Computed values

Fe4Ni3 (Immm) (-3.6% biaxial strain in the (001) plane, other dimensions held) was studied in PBEsol, where its mean distance to the nearest neighbour equals 2.388 Å, its shortest distance from Ni to its first shell of neighbours equals 2.388 Å and its longest distance from Ni to its first shell of neighbours equals 2.549 Å. Within PBEsol, GaAlO3 (Cm, monoclinic) (-0.75% biaxial strain in the (001) plane) is found to have a computed band gap of 3.17 eV. Experiment gives GaAlO3 (alloy, R-3c) a band gap of 6.45 eV (film, XPS energy-loss onset). Within TPSS, NiSb (Fm-3m) is found to have a density of states within about 0.2 eV of the Fermi level of 0.636 states/eV per atom, a mean Fermi velocity of 8.886 10⁵ m/s and an energy relative to the P63/mmc structure of 289.8 meV/atom. Within PBEsol, Nb3Pt2Al7 (Fmmm, orthorhombic) is found to have an energy of formation of -0.36 eV per atom.